Simulation summary

| crystal | symmetry | case | method | remark | result | expt. |
|---|---|---|---|---|---|---|
| CrO8Rb3 | No. 121 | Mo replacing Cr, 1/4 substitution | r2SCANh | - | theoretical widest gap near the Fermi level 2.622 eV; theoretical gap between filled and empty levels 2.622 eV; net spin moment of the cell 4 μB; largest spin moment on one atom 1.210 μB | - |
| Cd2SSe | No. 160 | neutral O interstitial defect, 48 atoms per supercell | DFT-LDA | - | theoretical widest gap near the Fermi level 0.320 eV; theoretical gap between filled and empty levels 0.320 eV | - |
| CuSbS2 | P-1 | Co substituting for Cu (2-fold site), 1 in 8 | HSE | - | theoretical widest gap near the Fermi level 0.202 eV; theoretical gap between filled and empty levels 0.202 eV | undoped CuSbS2 (Pnma): band gap = 1.5 eV |
| Mo5S3Se7 | No. 8 | - | GFN1-xTB (tight binding) | - | theoretical widest gap near the Fermi level 1.035 eV; theoretical gap between filled and empty levels 1.035 eV | - |
| PtS5Se3Sn3 | No. 6 | N replacing S (site 1 of 5), 1/10 substitution | optB88-vdW | doubtful | theoretical widest gap near the Fermi level 0.312 eV | - |
| Ga4P3As | Cc | - | r²SCAN | - | theoretical widest gap near the Fermi level 1.516 eV; theoretical gap between filled and empty levels 1.516 eV | GaP0.75As0.25 (alloy, F-43m): band gap = 2.12 eV (300 K, indirect, single-crystal epitaxial film, optical measurement) |
| NiO4W | No. 13 | P replacing Ni, 1/4 substitution | HISS | not the ground state | theoretical widest gap near the Fermi level 2.211 eV; theoretical gap between filled and empty levels 2.211 eV; net spin moment of the cell 5 μB; largest spin moment on one atom 1.794 μB | undoped NiO4W (monoclinic wolframite, P2/c): band gap = 3.0 eV (powder, 300 K, optical absorption) |
| β-O5V2 | - | - | HSE06+D3(BJ) | - | theoretical widest gap near the Fermi level 3.018 eV; theoretical gap between filled and empty levels 3.018 eV | O5V2 (Pmmn): band gap = 2.4 eV |
| Mg4RbSb3 | No. 166 | - | HSEsol | - | theoretical widest gap near the Fermi level 1.263 eV; theoretical gap between filled and empty levels 1.263 eV | - |
| wurtzite GaP | No. 186 | Re replacing Ga, x_Re = 5.56% | HSE | - | theoretical widest gap near the Fermi level 0.995 eV; theoretical gap between filled and empty levels 0.995 eV | GaP (wurtzite, P63mc): band gap = 2.13 eV (nanostructure, 4 K) |
| monoclinic Ga2S3 | - | - | PBE0 | - | theoretical widest gap near the Fermi level 3.662 eV; theoretical gap between filled and empty levels 3.662 eV | band gap = 2.8 eV |
| BrPoSb | No. 156 | Ta replacing Po, 1/9 substitution | rVV10 | doubtful: the moment doesn't fit the electron count, so bands are partly filled on this k-mesh | theoretical widest gap near the Fermi level 0.250 eV; theoretical gap between filled and empty levels 0.000 eV | - |
| Mo3S9SeW2 | - | neutral vacancy on the S sublattice (site 8 of 9) in a sheet, 30 atoms per supercell | HSE | - | theoretical widest gap near the Fermi level 1.426 eV; theoretical gap between filled and empty levels 1.426 eV | - |
| AlN6Sc4Y | No. 25 | neutral vacancy on the N sublattice (site 2 of 6), 48 atoms per supercell | N12 | - | theoretical widest gap near the Fermi level 0.377 eV; theoretical gap between filled and empty levels 0.000 eV | - |
| Ge3Hf3N8 | No. 5 | Al replacing Ge (site 1 of 2), 1/6 substitution | WC | - | theoretical widest gap near the Fermi level 1.800 eV; theoretical gap between filled and empty levels 0.000 eV | - |
| AgCl | No. 136 | Cd replacing Ag, 1/16 substitution | rev-vdW-DF2 | - | theoretical widest gap near the Fermi level 0.949 eV; theoretical gap between filled and empty levels 0.000 eV | undoped AgCl (Fm-3m): band gap = 3.25 eV |
| A-type Gd2O3 | - | Bi replacing Gd, 1/12 substitution | r²SCAN | - | theoretical widest gap near the Fermi level 3.692 eV; theoretical gap between filled and empty levels 3.692 eV | undoped Gd2O3 (Ia-3): band gap = 5.2 eV |
| cotunnite HfO2 | No. 62 | Mo replacing Hf, 1/8 substitution | GGA-PBEsol | doubtful | theoretical widest gap near the Fermi level 1.536 eV | HfO2 (phase not stated): band gap = 5.6 eV (approximate, gate dielectric) |
| Na2Ti6O13 | C2/m | Pb substituting for Na, 1 in 4 | HSE | doubtful: a hybrid seldom loses a moment, so this one has probably kept a false state from its start | theoretical widest gap near the Fermi level 3.702 eV; theoretical gap between filled and empty levels 0.000 eV; net spin moment of the cell 0.000 μB; largest spin moment on one atom 0.183 μB | undoped Na2Ti6O13 (C2/m): band gap = 3.5 eV (powder) |
| AsP | - | Ge replacing As in a sheet, x_Ge = 6.25% | HSEsol | doubtful | theoretical widest gap near the Fermi level 1.212 eV | - |
| AgBaS2ScSe | No. 63 | Cd replacing Ag, 1/6 substitution | vdW-DF2 | - | theoretical widest gap near the Fermi level 1.232 eV; theoretical gap between filled and empty levels 0.000 eV | - |
| GeN2Sr | No. 14 | neutral vacancy on the Sr sublattice, 32 atoms per supercell | BEEF-vdW | - | theoretical widest gap near the Fermi level 2.257 eV; theoretical gap between filled and empty levels 0.128 eV | - |
| CdPb4Se2Te3 | No. 8 | P replacing Se (next to 3 Cd and 3 Pb), 1/6 substitution | HSE | - | theoretical widest gap near the Fermi level 0.728 eV; theoretical gap between filled and empty levels 0.000 eV | - |
| AuNaPbTe2 | No. 2 | Sn replacing Pb, 1/6 substitution | PBE0 | - | theoretical widest gap near the Fermi level 1.991 eV; theoretical gap between filled and empty levels 1.991 eV | - |
| Al3Ga2N2P3 | No. 1 | Si replacing Al (site 2 of 3), 1/9 substitution | r²SCAN | - | theoretical widest gap near the Fermi level 0.273 eV; theoretical gap between filled and empty levels 0.000 eV | - |
| Ag3PSe4 | Pmn21 | Sb substituting for Se (site 1 of 3), 1 in 16 | DD-PBE0 | - | theoretical widest gap near the Fermi level 0.728 eV; theoretical gap between filled and empty levels 0.728 eV; net spin moment of the cell 1 μB; largest spin moment on one atom 0.257 μB | - |
| AlN2Sc | No. 6 | neutral vacancy on the N sublattice (site 1 of 8), 32 atoms per supercell | GGA-PBEsol | - | theoretical widest gap near the Fermi level 1.449 eV; theoretical gap between filled and empty levels 0.000 eV | - |
| ilmenite-type CuVO3 | R-3 | - | mBEEF | - | theoretical widest gap near the Fermi level 0.719 eV; theoretical gap between filled and empty levels 0.719 eV | - |
| InK2NaP2 | No. 15 | neutral vacancy on the K sublattice, 24 atoms per supercell | HSE | - | theoretical widest gap near the Fermi level 1.719 eV; theoretical gap between filled and empty levels 0.139 eV; net spin moment of the cell 0.999 μB; largest spin moment on one atom 0.143 μB | - |
| Nb3Ni5Sb5 | No. 1 | Mo replacing Nb (site 1 of 2), 1/6 substitution | r2SCAN+rVV10 | - | theoretical widest gap near the Fermi level 0.481 eV; theoretical gap between filled and empty levels 0.000 eV | - |
| Ba4SSe3 | No. 166 | neutral Se-on-S antisite, 32 atoms per supercell | GGA-PBEsol | - | theoretical widest gap near the Fermi level 1.837 eV; theoretical gap between filled and empty levels 1.837 eV | - |
| Ga2Se2Te | No. 109 | Pt replacing Ga, 1/16 substitution | DD-PBE0 | - | theoretical widest gap near the Fermi level 1.300 eV; theoretical gap between filled and empty levels 1.300 eV; net spin moment of the cell 1 μB; largest spin moment on one atom 0.346 μB | - |